YbCu2 in Imma was studied in r²SCAN, where its volume equals 17 Å³/atom. Experiment gives it a volume of 18.22 Å³/atom (diffraction).

tetragonal RbBr<sub>2</sub>F in P4/mmm was studied in r2SCAN with independent particles and HSE06's gap, at 589 nm, where its birefringence at 589 nm, if that lies below the direct gap equals 0.966 and its refractive index at 589 nm, if that lies below the direct gap equals 1.92.

Li8SnO6 in R-3 was studied in r2SCAN+rVV10 (remark: without LO-TO splitting), where its highest zone-center phonon equals 656 cm-1.

Within r²SCAN, orthorhombic ScPtH<sub>3</sub> in Cmcm is found to have a magnetic moment of 0.0 μB/atom.

Within r²SCAN, cubic Bi<sub>2</sub>CdS<sub>4</sub> in Fd-3m is found to have a density of 5.79 g/cm³, an energy above competing phases of 30 meV/atom and a cohesive energy of 3.00 eV/atom.

cubic LiCu<sub>2</sub>Ga in Fm-3m was studied in r²SCAN, where its volume equals 12 Å³/atom.

Pb2HgBr6 in P-1 was studied in rev-vdW-DF2, where its computed least direct gap equals 2.25 eV.

Within r²SCAN, tetragonal BaCu<sub>2</sub>O<sub>2</sub> in I4<sub>1</sub>/amd is found to have a ratio of the lattice thermal conductivity in r2SCAN at 300 K in the best direction to that in the worst of 1.4, a lattice thermal conductivity in r2SCAN at 300 K in the worst direction of 2.29 W/(m K), a mean width of the phonons, as a share of their frequency, in r2SCAN at 300 K of 4.1 %, a lattice thermal conductivity in its best direction at 300 K by the Boltzmann equation in r2SCAN of 3.18 W/(m K), a free path beyond which half of the heat is carried at 300 K by the Boltzmann equation in r2SCAN of 10.5 nm and a mean lattice thermal conductivity with one isotope of each element at 300 K by the Boltzmann equation in r2SCAN of 2.90 W/(m K).

Within r²SCAN, tetragonal Sr<sub>2</sub>NiH<sub>6</sub> in I4/mmm is found to have a formation energy of -0.5 eV/atom.

Within r2SCAN, averaged at 300 K, Ba2BiNbO6 in R-3 is found to have a mean hole mass of 0.43 mₑ.

hexagonal ThAl<sub>3</sub> in P6<sub>3</sub>/mmc was studied in r²SCAN, where its width of the hyperbolic range of photon energy equals 0.00 eV, its chroma C* equals 2, its lightness L* equals 85, its redness a* equals -1, its yellowness b* equals 2 and its least plasma energy over polarisations equals 4.21 eV.

La2BiThO4 in P4/mmm was studied in r²SCAN, where its formation energy equals -3.4 eV/atom.

PbFCl-type LaSeF in P4/nmm was studied in HSE06, where its computed band gap equals 2.0 eV. When it is measured, the band gap is 2.3 eV (powder, diffuse reflectance).

Within HSE06, Hg2SO4 in P2/c is found to have a computed band gap of 3.2 eV.

Within r²SCAN, RbBC7 in P-6m2 is found to have a formation energy of -0.1 eV/atom.

rhombohedral CsRhS<sub>2</sub> in R3m was studied in GGA-PBE, where its computed least direct gap equals 1.25 eV.